Simulation summary

| formula | symmetry | case | method | remark | result | measured |
|---|---|---|---|---|---|---|
| Mg2PbH6 | #123 | - | r2SCAN | - | volume per atom 12.7 Å3/atom | - |
| Ruddlesden-Popper ZrBa2O4 | #139 | - | PBEsol | - | volume per atom 16.6 Å3/atom | volume 17.16 Å³/atom (diffraction) |
| Sc2HfCu | P4/mmm | - | HSE12s+SOC | - | frequency of the lowest Γ-point optical mode (negative values denote imaginary frequencies) 90.98 cm^-1 | - |
| ZnAgNi2 | #123 | - | HSE06 | - | Debye temperature from elastic wave velocities 344.5 K | - |
| NiIrY2B2N2 | #115 | - | PBEsol | - | formation energy from the elements -1.26 eV/atom | - |
| ordered In0.5Al0.5P0.5As0.5 | #25 | - | HSE06 | - | theoretical minimum direct band gap 1.882 eV | - |
| Al2CoLaAg | #123 | same cell size and shape as MgLaCoAl2 | r2SCAN | - | mean density of states in a window of roughly ±0.2 eV centred on EF 0.438 states/eV per atom; spin polarisation in the vicinity of the Fermi level -3.45 %; largest local spin magnetic moment μ_spin 0.839 μ_B | - |
| GaHg2CuS4 | #82 | - | PBEsol | - | G_Hill 24.07 GPa; Young's modulus (Voigt–Reuss–Hill average) 64.95 GPa; C11 92.70 GPa; C12 63.62 GPa; C13 61.88 GPa; C33 86.56 GPa | - |
| ordered RbSrAs0.5Sb0.5 | #99 | same cell size and shape as Rb2Ca2AsSb | r2SCAN | - | theoretical minimum direct band gap 1.738 eV | - |
| Zn4BeS4Te | #160 | - | r2SCAN | - | frequency of the lowest Γ-point optical mode (negative values denote imaginary frequencies) 39.02 cm^-1 | - |
| ordered TiPtGe0.5Sn0.5 | #160 | - | PBEsol | - | volume per atom 18.4 Å3/atom | - |
| anticotunnite Li2O | - | - | HSE06+BSE | - | EB of the lowest-lying direct exciton 0.950 eV; energy of the lowest optically active exciton 6.558 eV; n(589 nm) with excitonic effects 1.809 | Li2O (antifluorite (C1), Fm-3m): refractive index 1.644 (at 589 nm) |
| Ba2LaNbO6 | R-3 | on the lattice of Ba2LaBiO6 | r2SCAN | - | frequency of the lowest Γ-point optical mode (negative values denote imaginary frequencies) 34.76 cm^-1; average ε∞ 4.456; polarization-averaged long-wavelength refractive index 2.111; ne − no -0.017 | - |
| BeCd4S2Te3 | R3m | - | PET-MAD-S 1.6 (machine-learned potential) | - | G_Hill 16.64 GPa; Young's modulus (Voigt–Reuss–Hill average) 44.65 GPa; C11 70.27 GPa; C12 32.94 GPa; C13 32.29 GPa; C33 89.98 GPa | - |
| Fe4Sn3 | I4/mmm | - | r2SCAN | - | magnetic moment 1.53 μ_B/atom | - |
| ordered Hf0.75Ti0.25Se2 | #1 | - | r2SCAN | - | volume per atom 22.8 Å3/atom | - |
| MgMoSe4 | C2/c | - | rVV10 | - | mean density of states in a window of roughly ±0.4 eV centred on EF 0.409 states/eV per atom | - |
| HfTiSn | I4mm | - | OFR2 | - | mean density of states in a window of roughly ±0.2 eV centred on EF 0.782 states/eV per atom; average band velocity magnitude at EF 2.264 10⁵ m/s | - |
| Al2Co2LaB | #123 | - | AM05 | - | magnetic moment 0.20 μ_B/atom | - |
| SnCuPdLu | #216 | same cell size and shape as ScPdCuSn | HSE06 | without LO-TO splitting | maximum zone-center phonon frequency (no LO-TO splitting) 160 cm^-1 | - |
| NS2O | #2 | 4 GPa | vdW-DF-cx | - | theoretical band gap 1.52 eV | - |
| LuHI | #166 | - | rVV10 | doubtful: the average over energy may be far from the value at the Fermi level itself, and can even change the other way | mean density of states in a window of roughly ±0.2 eV centred on EF 0.289 states/eV per atom | - |
| W3Mn | Cmmm | - | PET-OMat-S (machine-learned potential) | - | volume per atom 15.0 Å3/atom | - |
| Hg2Zn4S3Se3 | P3m1 | - | Stillinger-Weber (force field) | - | frequency of the lowest Γ-point optical mode (negative values denote imaginary frequencies) 32.27 cm^-1 | - |
| CuAgAl2C2O2Cl8 | P1 | -1.5% uniaxial strain along [010] | r2SCAN+D3(BJ) | - | frequency of the lowest Γ-point optical mode (negative values denote imaginary frequencies) 28.03 cm^-1 | - |
| Hf2TiPt9 | P-3m1 | - | r2SCAN | - | lattice parameter a 5.630 Å; lattice constant c 6.888 Å; mass density 18.97 g/cm³; average nearest-neighbor distance ⟨dNN⟩ 2.793 Å; minimum distance from Hf to its nearest neighbors 2.816 Å; first-shell Hf bond distance (max.) 2.829 Å | - |
| rhombohedral perovskite AlLaO3 | - | uniaxially strained by +2.4% along [1-100] | PET-OMat-S (machine-learned potential) | - | volume per atom 11.3 Å3/atom | unstrained AlLaO3 (R-3c): volume 11.05 Å³/atom (diffraction) |
| AuBr3 | #166 | - | PET-OMAD-S (machine-learned potential) | without LO-TO splitting | maximum zone-center phonon frequency (no LO-TO splitting) 160 cm^-1 | - |
| CaO4Br2 | #68 | - | rVV10 | - | theoretical band gap 1.47 eV | - |
| karelianite (V2O3) | - | -3% equibiaxial strain in (10-10), other strain components zero | PBEsol | - | magnetic moment 0.41 μ_B/atom | - |
| CaZn2SeO6 | R3 | - | r2SCAN | - | mass density 5.216 g/cm³; average nearest-neighbor distance ⟨dNN⟩ 1.890 Å; lattice parameter a 5.210 Å; lattice constant c 14.05 Å; average distance from the Se site to its 6 nearest neighbors 1.813 Å | - |
| PbHf3O8 | #215 | - | HSE06+BSE | - | n(589 nm) with excitonic effects 2.389 | - |